Calculated properties

HSE06@PBE predicts that In2GaAlS6 (P-6m2) (at 4 GPa) has a computed E_gap of 1.59 eV.

HSE gives a sheet of AsSbI6 a computed E_gap of 2.69 eV.

GGA-PBE predicts that AlN4Sc3 (Cmmm, #65) (under biaxial strain of +0.8% in the (001) plane) has a computed E_gap of 0.30 eV.

HSE predicts that a nanosheet of InTe has a computed E_gap of 2.04 eV.

DFT-LDA predicts that B2HfTi (P2_1/m, #11) (under biaxial strain of +1% in the (001) plane) has a computed E_gap of 0.00 eV.

GGA-PBE predicts that a sheet of AuGaSeTe has a computed E_gap of 0.00 eV.

HSEsol predicts that Br3InMn (R3m, #160) (remark: not the ground state) has a computed E_gap of 2.47 eV.

r²SCAN0 predicts that fluorite CeO2 has a computed E_gap of 4.63 eV. In the lab, it shows a band gap of 3.23 eV (fluorite, diffuse reflectance).

HSEsol gives rhombohedral Al4C3 a computed E_gap of 2.15 eV. As measured, it has a band gap of 2.0 eV (approximate value).

DFT-LDA predicts that Ga7AlP8 (P3m1) has a computed E_gap of 1.27 eV.

PBE0 predicts that AlIn3Sb4 (Cm, #8) (Cm ordering, 33% unlike pairs) (remark: doubtful: the k-mesh, or the interpolation on it, may be too coarse) has a computed E_gap of 1.19 eV.

revPBE+D3(BJ) gives AlGaIn2Sb4 (Cm, #8) a computed E_gap of 0.00 eV.

rev-vdW-DF2 gives PbGeO2 (Cmc21) (on the lattice of SnGeO2) a computed E_gap of 1.53 eV.

PBE0 predicts that HgPbS2 (I4/mcm, #140) has a computed E_gap of 1.06 eV.

PBE0 gives Mg5Se2Te3 (C2/m, #12) (under +3.38% shear between [100] and [010]) a computed E_gap of 2.09 eV.

GGA-PBEsol gives InO3Sc (R32, #155) a computed E_gap of 2.69 eV.

PBE+D3 predicts that GaInSb2 (P3m1, #156) (under biaxial strain of +2% in the (0001) plane) has a computed E_gap of 0.00 eV. In experiments on unstrained Ga0.5In0.5Sb (alloy, F-43m), the band gap is 0.43 eV.

B3PW91 gives 1T-HfSe2 (under +1.5% shear between [11-20] and [0001]) (remark: doubtful: the step to a band edge, which was taken from another method's bands, may not hold here) a computed E_gap of 1.42 eV. When unstrained HfSe2 (P-3m1) is measured, the band gap is 1.1 eV.

PBE0@PBE predicts that 2H-SiC (P63mc) (started as wurtzite) has a computed E_gap of 3.82 eV. Experiment gives it a band gap of 3.2 eV (2H).

GGA-PBEsol gives FeMg3O8Si2 (Pmc2_1, #26) a computed E_gap of 0.23 eV.

rSCAN gives cubic perovskite KO3Ta (under biaxial strain of +2% in the (001) plane) a computed E_gap of 2.44 eV. As measured, unstrained KO3Ta (perovskite, Pm-3m) has a band gap of 3.5 eV.

r²SCAN+rVV10 predicts that MoS2Se2W (P3m1, #156) (under biaxial strain of -1% in the (0001) plane) has a computed E_gap of 0.61 eV. When MoS2Se2W (alloy, P63/mmc) is measured, the optical gap is 1.74 eV (nanostructure, UV-Vis absorbance).

rSCAN predicts that Al2InN6Sc2Y (C2, #5) (under uniaxial strain of -1.6% in the [010] direction) has a computed E_gap of 1.90 eV.

GW (G0W0@PBEsol) gives antifluorite Be2C (under uniaxial strain of -2.25% in the [111] direction) a computed E_gap of 1.90 eV.

HSE06@PBE gives Ga2In6S3Se5 (P3m1, #156) (under uniaxial strain of -3% in the [1-100] direction) a computed E_gap of 1.29 eV.

HSE predicts that O5SbTa (Cmcm, #63) has a computed E_gap of 2.92 eV.

GGA-PBEsol predicts that In5AsSb4 (Imm2) has a computed E_gap of 0.00 eV.

GGA-PBE predicts that Al4AsP2Sb (Pmm2, #25) (under uniaxial strain of +1.5% in the [100] direction) has a computed E_gap of 0.76 eV.

HSE06@PBE gives AlGaN2 (P3m1, #156) a computed E_gap of 4.07 eV.

LAK gives YGa2AlP4 (Cm) (at 1.5 GPa) a computed E_gap of 1.73 eV.

MS2 gives Al2LaO6Y (P4/mmm, #123) a computed E_gap of 3.40 eV.

GGA-PBEsol predicts that Pb2Pd (I4/mcm, #140) (under an applied pressure of 0.5 GPa) has a computed E_gap of 0.00 eV. As measured, Pb2Pd (I4/mcm) at ambient pressure has a band gap of 0 eV (a metal, no gap).